r2SCAN run on Ba3NiO5 (space group I4/mcm) finished: maximum atomic magnetic moment μ_max = 1.93 μB, μ0M = 0.30 T, unsigned degree of spin polarisation at EF = 100 %, min(E_non-FM) − EFM = 7 meV per magnetic atom
r²SCANh run on barium chlorate (space group Fdd2) (remark: without LO-TO splitting) finished: highest phonon wavenumber at q = 0 (without LO–TO splitting) = 1060 cm⁻¹
r²SCAN+rVV10 run on InSbTe3 (space group P21/m) finished: ΔHf = -0.3 eV/atom
r2SCAN run on Mg3(BO3)2 (space group Pnnm) finished: aa component of the lattice thermal conductivity tensor at 300 K (BTE with r2SCAN force constants) = 13.63 W/m-K, BTE-calculated b-direction phonon thermal conductivity κph at 300 K in r2SCAN = 12.14 W/m-K, lattice thermal conductivity κL in the c direction at 300 K from the phonon BTE with the r2SCAN functional = 10.36 W/m-K, MFP below which phonons contribute 50% of κ_lat at 300 K (r²SCAN, BTE) = 26.7 nm, r2SCAN-BTE orientationally averaged lattice thermal conductivity at 300 K in the isotopically pure limit = 12.38 W/m-K, fractional four-phonon contribution to the inverse lifetime of heat-carrying phonons at 300 K from Boltzmann transport theory at the r2SCAN level = 4.7 %
r2SCAN run on ThAs (space group Fm-3m), no spin finished: atomic volume = 27 Å³ per atom; vs experiment: ThAs (Fm-3m): volume = 26.62 Å³/atom (diffraction)
HSE06 run on La5B4N9 (space group Pbcm) finished: calculated bandgap = 2.2 eV
r2SCAN run on Cd6FeO8 (space group I4/mmm) finished: ΔHf = -1.3 eV/atom
r2SCAN run on Cs2InAlF6 (space group Fm-3m), (111) surface (remark: perhaps lowered by a distortion) finished: surface energy γ = 0.5 J/m²
AMSET without the carriers' screening of phonons (r²SCAN's bands fitted to HSE06's, with spin-orbit coupling) run on ZnInAsTe (space group R3m) finished: Fröhlich scattering fraction for holes in the impurity-free crystal at 600 K = 92 %, best-to-worst-axis S²σ ratio at 600 K from AMSET, at the hole concentration that maximises the best-axis S²σ = 1.0, peak thermoelectric power factor (PF) for holes along the most favorable axis calculated with AMSET at 600 K = 21.0 μW/(cm K²), p-type conductivity at p = 10¹⁹ cm⁻³ and 600 K (AMSET) = 77 S/cm, μh (p = 10¹⁹ cm⁻³, 600 K, AMSET) = 48 cm2/V·s
r²SCAN+D4 run on Sb2Si2Te5 (space group P-3m1), (0001) surface plane finished: ionisation energy = 4.5 eV
r²SCAN+rVV10 run on Bi3InS6 (space group P21/m), ISPIN = 1 finished: atomic volume = 25 Å³ per atom
r2SCAN run on DyFe2Co2B (space group Cmm2) finished: ΔHf = -0.2 eV/atom
r2SCAN run on CuIn3P2Te2 (space group P-4m2) finished: aa component of the lattice thermal conductivity tensor at 300 K (BTE with r2SCAN force constants) = 12.71 W/m-K, BTE-calculated b-direction phonon thermal conductivity κph at 300 K in r2SCAN = 12.71 W/m-K, lattice thermal conductivity κL in the c direction at 300 K from the phonon BTE with the r2SCAN functional = 7.57 W/m-K, MFP below which phonons contribute 50% of κ_lat at 300 K (r²SCAN, BTE) = 105.6 nm, r2SCAN-BTE orientationally averaged lattice thermal conductivity at 300 K in the isotopically pure limit = 11.16 W/m-K, fractional four-phonon contribution to the inverse lifetime of heat-carrying phonons at 300 K from Boltzmann transport theory at the r2SCAN level = 20.3 %
r2SCAN run on Fe2CoPt4Cu (space group P4mm) finished: bulk modulus K = 220 GPa
r²SCANh run on AgAlGeSe4 (space group I-4) finished: atomic volume = 25 Å³ per atom
HSE06 run on SNAS (Sr3Al3NbSi2O14) finished: largest principal value of the lattice thermal conductivity tensor at 300 K (HSE06) = 3.14 W/m-K
r2SCAN run on HfZr2C3 (space group Immm) finished: direction-averaged CLTE at 300 K (full QHA with r2SCAN) = 6.0 ×10⁻⁶ K⁻¹, proportion of the positive part of the thermal expansion coefficient α at 300 K cancelled by phonons with Grüneisen parameter γ < 0, from the r2SCAN functional = 0.00 %
r²SCAN+rVV10 run on Ba3Zn2P4 (space group C2/m) finished: atomic volume = 26 Å³ per atom
Boltzmann equation in the hybrid HSE06 run on ZnAlAsS (space group R3m) finished: coherence fraction κC/κL at 300 K (HSE06, BTE) = 0.50 %, ratio of κL along the most conductive direction to that along the least conductive at 300 K (Boltzmann transport, HSE06) = 1.01, min. principal κL (300 K, BTE, HSE06) = 17.84 W/m-K, mean ratio of phonon linewidth to phonon frequency at 300 K from the Boltzmann equation with HSE06 force constants = 0.99 %, average lattice thermal conductivity at 300 K from the Boltzmann transport equation (HSE06) = 17.90 W/m-K, average lattice thermal conductivity at 300 K for a grain size of 20 nm (HSE06) = 3.835 W/m-K
r²SCAN, from the optical spectrum run on Ti4Cd2O (space group C2/m) finished: Drude plasma energy ħω_p = 2.04 eV
r2SCAN run on Sc3PtCu2 (space group P-3m1), (01-14) surface finished: work function = 3.6 eV
r²SCANh run on LiNb2O5 (space group P1) finished: atomic volume = 11 Å³ per atom
r2SCAN run on Hf2PdSb3 (space group P-4m2) finished: ΔHf = -0.5 eV/atom
HSE06+D3 run on Sm2InH2 (space group I4/mmm) finished: atomic volume = 18 Å³ per atom